Computed values

formula & symmetry & system & lab value & method & remark & formation enthalpy [eV per atom] \\
\hline
La2W2C3 & C2/m & - & - & DFT (PBEsol) & - & -0.21 \\
RbCuSi2 & P42/mmc & - & - & hybrid DFT (HSE06) & - & 0.56 \\
trigonal In$_5$Ga$_2$AlN$_8$ & P3m1 & - & - & MACE-MPA-0 (machine-learned potential) & - & -0.22 \\
tetragonal Sc$_5$PdAl$_4$ & P4/mmm & - & - & DFT (PBEsol) & - & -0.56 \\
trigonal TaWMo$_2$S$_8$ & P3m1 & - & - & rVV10 & - & -0.99 \\
Rb2K2MgBi2 & R-3m & - & - & GAM & - & -0.12 \\
VMoBr6 & R-3 & - & - & DFT (LDA) & doubtful: it includes the strain energy of another functional's geometry & -0.96 \\
rhombohedral RbCrSe$_2$ & R$\bar{3}$m & - & - & WC & - & -0.79 \\
Mo2Se3Te & R3m & - & - & hybrid DFT (HSE06) & doubtful: it includes the strain energy of another functional's geometry & -0.58 \\
orthorhombic Ta$_2$MoCoIr$_2$Si$_3$ & Amm2 & - & - & r²SCAN-L & doubtful: it includes the strain energy of another functional's geometry & -0.54 \\
cubic double perovskite Pb$_2$ScNbO$_6$ & - & - & - & LAK & - & -2.58 \\
tetragonal AlTaNi$_2$ & P4/mmm & - & - & mBEEF & - & -0.49 \\
hexagonal Ni$_9$InSn$_2$ & P$\bar{6}$m2 & - & - & DFT (LDA) & doubtful: it includes the strain energy of another functional's geometry & 0.34 \\
monoclinic Co$_2$Pd$_2$Ni$_3$ & Cm & - & - & hybrid DFT (HSE06) & doubtful: it includes the strain energy of another functional's geometry & -0.16 \\
2H-TaS2 & P63/mmc & - & formation enthalpy = -354 kJ/mol, or -1.223 eV/atom (powder, Kubaschewski's thermochemical tables) & RPA@r²SCAN & - & -1.25 \\
CaPdPb4 & Cmcm & - & - & PET-OMat-S (machine-learned potential) & - & -0.28 \\
orthorhombic NaSbTe$_2$ & Amm2 & P1 order with 50% unlike pairs & - & LAK & doubtful: it includes the strain energy of another functional's geometry & -0.43 \\
tetragonal Ti$_4$CrCN$_4$ & I4mm & - & - & DFT (PBEsol) & - & -1.48 \\
monoclinic V$_4$Pd$_4$AgAu$_3$ & C2 & - & - & DFT (PBEsol) & doubtful & -0.15 \\
tetragonal Nb$_2$MnPt$_9$ & P4/mmm & - & - & PET-OMat-S (machine-learned potential) & - & -0.55 \\
Ti4SnSb & P-6m2 & - & - & optB88-vdW & doubtful: it includes the strain energy of another functional's geometry & -0.30 \\
monoclinic MnFe$_3$B$_4$ & C2/c & - & - & MS-B86bl & doubtful: it includes the strain energy of another functional's geometry & -0.37 \\
tetragonal YRh$_2$P$_2$ & P4/nmm & - & - & DFT (r2SCAN) & - & -1.19 \\
orthorhombic CaB$_4$O$_7$ & Cmcm & - & CaB4O7 (amorphous): formation enthalpy = -790.48 kcal/mol & DFT (LDA) & doubtful: it includes the strain energy of another functional's geometry & -2.93 \\